{"formula": "Ga2InN3", "sg": "#146", "case": "+0.8% strain applied along the [0001] axis", "xc": "DFT (r2SCAN)", "atomic volume [Å^3/atom]": 12.8}
{"formula": "WMoN2Cl2", "sg": "#187", "case": "P = 5 GPa", "xc": "DFT-LDA", "atomic volume [Å^3/atom]": 12.5}
{"formula": "AuCu5Sn4Bi2", "sg": "#8", "xc": "DFT (r2SCAN)", "atomic volume [Å^3/atom]": 20.3}
{"formula": "Al8C3Si3", "sg": "#8", "case": "+3% equibiaxial strain in (001)", "xc": "MACE-MPA-0 (machine-learned potential)", "atomic volume [Å^3/atom]": 15.3}
{"formula": "GaAlB2N4", "sg": "#8", "case": "+1.5% strain applied along the [001] axis", "xc": "DFT (PBEsol)", "atomic volume [Å^3/atom]": 8.3}
{"formula": "cubic titanium disulphide", "case": "-0.75% equibiaxial strain in (001)", "xc": "GFN1-xTB (tight binding)", "atomic volume [Å^3/atom]": 18.7, "lab value": "unstrained TiS2 (C2/m): volume 39.12 Å³/atom (diffraction)"}
{"formula": "cubic disilver oxide", "xc": "MACE-MPA-0 (machine-learned potential)", "atomic volume [Å^3/atom]": 18.8, "lab value": "volume 17.98 Å³/atom (diffraction)"}
{"formula": "Ag2InGaO4", "sg": "#10", "xc": "r²SCAN+D4", "atomic volume [Å^3/atom]": 13.2}
{"formula": "PbSi5C6", "sg": "#157", "xc": "DFT (r2SCAN)", "atomic volume [Å^3/atom]": 11.4}
{"formula": "jadeite (NaAlSi2O6)", "sg": "C2/c", "xc": "PET-OMat-S+D3(BJ) (machine-learned potential)", "atomic volume [Å^3/atom]": 10.2, "lab value": "volume 10.04 Å³/atom (222 K, diffraction)"}
{"formula": "VFeNi6", "sg": "#65", "xc": "SevenNet-0 (machine-learned potential)", "atomic volume [Å^3/atom]": 11.1}
{"formula": "2H-ScCuO2", "case": "P = 3 GPa", "xc": "rigid-ion Morse (force field)", "atomic volume [Å^3/atom]": 12.5, "lab value": "ScCuO2 (P63/mmc) at ambient pressure: volume 12.74 Å³/atom (290 K, diffraction)"}